{"formula": "YTiSi", "sg": "P4/nmm", "xc": "r2SCAN", "largest site-resolved magnetic moment [μB]": 0.70, "Js [T]": 0.09, "magnitude of the spin polarization at the Fermi level [%]": 31, "energy advantage of parallel spin alignment over the best alternative arrangement [meV per magnetic atom]": 38}
{"formula": "Ti6Al2C", "sg": "Fm-3m", "xc": "r2SCAN", "remark": "the magnetic order is undecided", "largest site-resolved magnetic moment [μB]": 0.21, "Js [T]": 0.20, "magnitude of the spin polarization at the Fermi level [%]": 63, "energy advantage of parallel spin alignment over the best alternative arrangement [meV per magnetic atom]": 4}
{"formula": "KCu4MgV3O13", "sg": "P21/m", "xc": "r²SCAN+U", "largest site-resolved magnetic moment [μB]": 0.71, "Js [T]": 0.00, "energy advantage of parallel spin alignment over the best alternative arrangement [meV per magnetic atom]": -11}
{"formula": "Co12Lu2P7", "sg": "P-6", "xc": "r2SCAN", "largest site-resolved magnetic moment [μB]": 1.23, "Js [T]": 0.30, "magnitude of the spin polarization at the Fermi level [%]": 26, "energy advantage of parallel spin alignment over the best alternative arrangement [meV per magnetic atom]": 11, "experiment": "saturation moment per atom 0.19 μB"}
{"formula": "ZnFe2(AsO4)2(OH)2", "sg": "P21/c", "xc": "r²SCAN+U", "largest site-resolved magnetic moment [μB]": 3.96, "Js [T]": 0.00, "energy advantage of parallel spin alignment over the best alternative arrangement [meV per magnetic atom]": -44}
{"formula": "Rh2Er5O12", "sg": "C2/m", "xc": "r2SCAN", "remark": "4f moments left out; the magnetic order is undecided", "largest site-resolved magnetic moment [μB]": 0.70, "Js [T]": 0.15, "energy advantage of parallel spin alignment over the best alternative arrangement [meV per magnetic atom]": 0.0}
{"formula": "Ni2ScSi3", "sg": "I4/mmm", "xc": "r2SCAN", "remark": "the magnetic order is undecided", "largest site-resolved magnetic moment [μB]": 0.34, "Js [T]": 0.05, "magnitude of the spin polarization at the Fermi level [%]": 4, "energy advantage of parallel spin alignment over the best alternative arrangement [meV per magnetic atom]": 0.0}
{"formula": "Pt2Gd7Te2", "sg": "Imm2", "xc": "r2SCAN", "remark": "the magnetic order is undecided", "largest site-resolved magnetic moment [μB]": 7.50, "Js [T]": 0.00, "magnitude of the spin polarization at the Fermi level [%]": 0.00, "energy advantage of parallel spin alignment over the best alternative arrangement [meV per magnetic atom]": -2}
{"formula": "Mn3MoB4", "sg": "Pmm2", "xc": "r2SCAN", "largest site-resolved magnetic moment [μB]": 2.54, "Js [T]": 1.13, "magnitude of the spin polarization at the Fermi level [%]": 7, "energy advantage of parallel spin alignment over the best alternative arrangement [meV per magnetic atom]": 8}
{"formula": "Mn6ScSi6", "sg": "P6/mmm", "xc": "r2SCAN", "largest site-resolved magnetic moment [μB]": 2.20, "Js [T]": 0.00, "magnitude of the spin polarization at the Fermi level [%]": 0.00, "energy advantage of parallel spin alignment over the best alternative arrangement [meV per magnetic atom]": -11}
{"formula": "Ni2Tm6Ge", "sg": "Immm", "xc": "r2SCAN", "remark": "4f moments left out; the magnetic order is undecided", "largest site-resolved magnetic moment [μB]": 0.08, "Js [T]": 0.01, "magnitude of the spin polarization at the Fermi level [%]": 5, "energy advantage of parallel spin alignment over the best alternative arrangement [meV per magnetic atom]": 1}
{"formula": "Fe3P (triiron phosphide)", "sg": "Fm-3m", "xc": "r2SCAN", "largest site-resolved magnetic moment [μB]": 2.71, "Js [T]": 1.70, "magnitude of the spin polarization at the Fermi level [%]": 18, "energy advantage of parallel spin alignment over the best alternative arrangement [meV per magnetic atom]": 103, "experiment": "Fe3P (I-4): ordered moment 1.83 μB (for Fe, neutron diffraction); Fe3P (tetragonal, I-4): saturation magnetisation 1.19 T (293 K)"}
{"formula": "Fe5Co2", "sg": "R-3m", "xc": "r2SCAN", "largest site-resolved magnetic moment [μB]": 3.00, "Js [T]": 2.50, "magnitude of the spin polarization at the Fermi level [%]": 6, "energy advantage of parallel spin alignment over the best alternative arrangement [meV per magnetic atom]": 200}
{"formula": "Ti3Ba3O8", "sg": "C2/m", "xc": "r2SCAN", "remark": "the magnetic order is undecided", "largest site-resolved magnetic moment [μB]": 0.41, "Js [T]": 0.12, "magnitude of the spin polarization at the Fermi level [%]": 95, "energy advantage of parallel spin alignment over the best alternative arrangement [meV per magnetic atom]": 3}
{"formula": "CaGdPd2As2", "sg": "P63/mmc", "xc": "r2SCAN", "remark": "the magnetic order is undecided", "largest site-resolved magnetic moment [μB]": 7.04, "Js [T]": 0.00, "magnitude of the spin polarization at the Fermi level [%]": 0.00, "energy advantage of parallel spin alignment over the best alternative arrangement [meV per magnetic atom]": 0.0}
{"formula": "CoLi2GeO4", "sg": "Pc", "xc": "r²SCAN+U", "largest site-resolved magnetic moment [μB]": 2.50, "Js [T]": 0.00, "energy advantage of parallel spin alignment over the best alternative arrangement [meV per magnetic atom]": -2}
{"formula": "CoTmGe", "sg": "Pnma", "xc": "r2SCAN", "remark": "4f moments left out", "largest site-resolved magnetic moment [μB]": 1.17, "Js [T]": 0.00, "magnitude of the spin polarization at the Fermi level [%]": 0.00, "energy advantage of parallel spin alignment over the best alternative arrangement [meV per magnetic atom]": -63}
{"formula": "Co5MoTi6", "sg": "Immm", "xc": "r2SCAN", "largest site-resolved magnetic moment [μB]": 1.36, "Js [T]": 0.22, "magnitude of the spin polarization at the Fermi level [%]": 60, "energy advantage of parallel spin alignment over the best alternative arrangement [meV per magnetic atom]": 52}
{"formula": "CuCo6Y12", "sg": "Im-3", "xc": "r2SCAN", "largest site-resolved magnetic moment [μB]": 0.91, "Js [T]": 0.07, "magnitude of the spin polarization at the Fermi level [%]": 1, "energy advantage of parallel spin alignment over the best alternative arrangement [meV per magnetic atom]": 5}
{"formula": "Al4GdCa", "sg": "F-43m", "xc": "r2SCAN", "largest site-resolved magnetic moment [μB]": 7.35, "Js [T]": 0.00, "magnitude of the spin polarization at the Fermi level [%]": 0.00, "energy advantage of parallel spin alignment over the best alternative arrangement [meV per magnetic atom]": -19}
{"formula": "La2AlGe2", "sg": "C2/c", "xc": "r²SCAN+rVV10", "largest site-resolved magnetic moment [μB]": 0.12, "Js [T]": 0.06, "magnitude of the spin polarization at the Fermi level [%]": 9, "energy advantage of parallel spin alignment over the best alternative arrangement [meV per magnetic atom]": 7}
{"formula": "O3-lithium chromite", "xc": "r²SCAN+U", "largest site-resolved magnetic moment [μB]": 2.41, "Js [T]": 0.00, "energy advantage of parallel spin alignment over the best alternative arrangement [meV per magnetic atom]": -45, "experiment": "ordered moment 2.68 μB (for Cr, give or take 0.13)"}
{"formula": "Li3ScMg4", "sg": "Im-3m", "xc": "r2SCAN", "largest site-resolved magnetic moment [μB]": 0.39, "Js [T]": 0.06, "magnitude of the spin polarization at the Fermi level [%]": 17}
{"formula": "CoFe6", "sg": "R-3m", "xc": "r2SCAN", "largest site-resolved magnetic moment [μB]": 2.88, "Js [T]": 2.53, "magnitude of the spin polarization at the Fermi level [%]": 60, "energy advantage of parallel spin alignment over the best alternative arrangement [meV per magnetic atom]": 160}